With PBE+D3(BJ), we obtain for demicheleite-(Br) (BiSBr) [Pnma] (+2% biaxial strain in the (010) plane) a lattice constant a of 8.318 Å, a b of 4.014 Å, a c of 9.903 Å, a mass per unit volume of 6.447 g/cm3, an average nearest-neighbor distance ⟨dNN⟩ of 2.766 Å and a shortest Bi–neighbor distance in the first coordination shell of 2.629 Å. Experiment gives BiSBr (Pnma) a = 8.02, b = 4.01, c = 9.7 Å (diffraction, on the paper's own axes). Experiment gives unstrained BiSBr (Pnma) a density of 6.83 g/cm³ (298 K, X-ray).
Calculations on TaNb₂SbO₁₀ [No. 99] with PBE yield a computed electronic band gap of 1.02 eV.
With PBEsol, we obtain for ReFePt4Ga2 [R-3m] (remark: doubtful) a net spin moment of 0.32 μ_B/atom.
With r²SCAN, we obtain for ordered PbSe₀.₅Te₀.₅ [No. 166] (biaxial ε∥ = +1%, (0001) plane) a strain energy of 1.291 meV/atom and a half-trace of the in-plane stress tensor (compression negative) of 0.666 GPa.
With r²SCAN, we obtain for Na3As-type sodium antimonide a bulk modulus K of 21 GPa.
Calculations on ordered Sn₀.₂₅Si₀.₇₅ [No. 166] (in the unit cell of GeSi₃) with GFN1-xTB (tight binding) yield a lowest zone-centre optic mode frequency (negative when imaginary) of -65.85 cm-1.
With rigid-ion Morse (force field), we obtain for Mg₂SnGeO₆ [No. 146] an atomic volume of 10.7 Å³ per atom.
With PBE+D3(BJ), we obtain for Al2SeS [P-6m2] (+1.6% biaxial strain in the (0001) plane) a strain energy of 4.059 meV/atom and a half-trace of the in-plane stress tensor (compression negative) of 1.881 GPa.
Calculations on LaYAl₂O₆ [No. 121] (uniaxial strain ε = -1.2% along [100]) with PET-MAD-S 1.6 (machine-learned potential) yield an atomic volume of 10.4 Å³ per atom.
With LDA, we obtain for Zr2GeSiO8 [C2/m] a conduction-band effective mass of 0.45 mₑ.
Calculations on Mg3Zn5O8 [Pm] (-1% uniaxial strain along [001]) with r²SCAN yield a largest O–ligand distance in the first coordination shell of 1.989 Å and a mean strain normal to the load axis of 0.350 %.
Calculations on Fe₃O₅ [No. 38] with PBE yield a formation energy from the elements of -1.15 eV/atom.
Calculations on BaPbZr₂O₆ [No. 225] with PBEsol yield a formation energy from the elements of -2.93 eV/atom.
Calculations on gallium antimonide-I (uniaxial strain ε = +2% along [110]) with PBE yield a mass per unit volume of 5.243 g/cm3, an average nearest-neighbor distance ⟨dNN⟩ of 2.692 Å, a shortest Ga–neighbor distance in the first coordination shell of 2.692 Å, a largest Ga–ligand distance in the first coordination shell of 2.710 Å and a mean strain normal to the load axis of -0.462 %. Measurements on unstrained GaSb (F-43m) find a density of 5.6137 g/cm³ (single crystal, 298 K).
With r²SCAN, we obtain for Sr₂OCl₂ [No. 65] (pressurized to 1.5 GPa) an atomic volume of 23.3 Å³ per atom.
With WC, we obtain for La₂NiIn₅Ga₅ [No. 119] (biaxial ε∥ = -0.8%, (001) plane) a density of states within about 0.4 eV of the Fermi energy of 0.386 states/eV per atom.